Simulation summary

PBE+U gives Gd5Mn2C6 (R-3m, rhombohedral) a volume of 15.4 Å³/atom. PBEsol gives GeSnC (P3m1) a volume of 18.0 Å³/atom. r2SCAN gives PbHfO2S (P4/mmm, tetragonal) a volume of 17.4 Å³/atom. MACE-MPA-0 (machine-learned potential) gives ScSn2BiO6 (P4/mmm, tetragonal) a volume of 14.7 Å³/atom. PBEsol gives Al4GaN5 (R3m, rhombohedral) a volume of 10.7 Å³/atom. PBE predicts that Sn2GeSe3 (P-3m1, trigonal) has a volume of 26.0 Å³/atom. PBE predicts that Fe9Pt2Pd (P4/mmm, tetragonal) (biaxially strained by +3% in the (100) plane) has a volume of 13.1 Å³/atom. Experimentally, unstrained Cu2ZnGeSe4 (I-42m) has a volume of 21.73 Å³/atom (diffraction). PBEsol predicts that stannite CZGSe (I-42m, tetragonal) (biaxially strained by +3% in the (001) plane) has a volume of 21.9 Å³/atom. revPBE predicts that Pb2TiSnO6 (I4mm, tetragonal) (biaxially strained by +1% in the (001) plane) has a volume of 15.7 Å³/atom. Measurements on CdP2O6 (Pbca) find a volume of 12.86 Å³/atom (diffraction). LDA gives cadmium metaphosphate (C2/c, monoclinic) a volume of 12.5 Å³/atom. SevenNet-l3i5 (machine-learned potential) predicts that Cd2TiMnO6 (P4/mmm) has a volume of 11.4 Å³/atom. PBE gives InGa6AlN8 (P-42m, tetragonal) (biaxially strained by -2.4% in the (001) plane) a volume of 11.8 Å³/atom. rigid-ion Morse (force field) gives MgZnO2 (P-1, triclinic) a volume of 9.3 Å³/atom. MACE-MPA-0+D3(BJ) (machine-learned potential) gives Rb3Ge3Br2ClI6 (Cm, monoclinic) (biaxially strained by -0.75% in the (001) plane) a volume of 38.7 Å³/atom. r2SCAN gives SrCaRu2O6 (Imm2) (+0.75% uniaxial strain along [100]) a volume of 11.9 Å³/atom. Experimentally, Pd (Fm-3m) at ambient pressure has a volume of 14.71 Å³/atom (diffraction). MEAM (force field) gives palladium (at 6 GPa) a volume of 14.3 Å³/atom. Experiment gives CsPbCl3 (Pm-3m) at ambient pressure a volume of 35.22 Å³/atom (diffraction). PET-MAD-S 1.6+D3(BJ) (machine-learned potential) predicts that cubic cesium lead trichloride (at 2 GPa) has a volume of 33.6 Å³/atom. r2SCAN predicts that BiGeSbTe4 (I-4m2, tetragonal) has a volume of 32.9 Å³/atom. PET-OMAD-S+D3(BJ) (machine-learned potential) gives ZnHgSSe (R3m, rhombohedral) a volume of 23.0 Å³/atom. Measurements on BP (F-43m) find a volume of 11.77 Å³/atom (diffraction). PBE+D4 predicts that zinc-blende boron phosphide has a volume of 11.4 Å³/atom. CHGNet 0.3.0+D3(BJ) (machine-learned potential) gives rhombohedral BiAlO3 (R3c) (-2% biaxial strain in the (0001) plane) a volume of 10.8 Å³/atom. r2SCAN predicts that Sn2PbSi5 (Cm, monoclinic) has a volume of 25.6 Å³/atom. In experiments on PtSi (Pnma), the volume is 14.95 Å³/atom (diffraction). PBEsol gives platinum silicide (P2_13, cubic) a volume of 14.8 Å³/atom. When unstrained SiO2 (C2/c) is measured, the volume is 17.22 Å³/atom (diffraction). BKS (force field) predicts that SiO2 (C2/c) (-1.5% uniaxial strain along [001]) (remark: doubtful: it relaxed to a cell whose proportions differ from the given one's by over 8%) has a volume of 13.1 Å³/atom. Experiment gives Ti3Cu (P4/mmm) a volume of 15.53 Å³/atom (diffraction). rVV10 predicts that Ti3Cu (Pm-3n, cubic) has a volume of 15.7 Å³/atom. r2SCAN predicts that Ga3In2N5 (R-3m, rhombohedral) has a volume of 10.7 Å³/atom. MACE-MPA-0 (machine-learned potential) gives TaNbCN (P-6, hexagonal) (biaxially strained by +1.5% in the (11-20) plane) a volume of 12.0 Å³/atom. PBEsol gives Ta2CoCuSn2 (P3m1, trigonal) a volume of 16.3 Å³/atom. PET-OMat-S+D3(BJ) (machine-learned potential) gives SnTi3N4Cl4 (Cmm2, orthorhombic) a volume of 17.2 Å³/atom. MS2 gives Lu2YSc3O9 (P3m1, trigonal) (biaxially strained by -1.5% in the (0001) plane) (remark: doubtful: the cell isn't fully relaxed) a volume of 11.8 Å³/atom. As measured, unstrained CuCl (P63mc) has a volume of 21.25 Å³/atom (diffraction). PET-OMat-S (machine-learned potential) predicts that wurtzite CuCl (P63mc) (-3% biaxial strain in the (0001) plane) has a volume of 19.2 Å³/atom. r2SCAN predicts that Cs2TeBrF6 (Fm-3m, cubic) has a volume of 24.7 Å³/atom.